Calculated properties

When Zr2Co (I4/mcm) is measured, the formation enthalpy is -79.3 kJ/mol (by direct synthesis calorimetry).
Q: What does HSE06+D3 give for Zr2Co [I4/mcm]?
A: The ΔE_f is -0.12 eV/atom.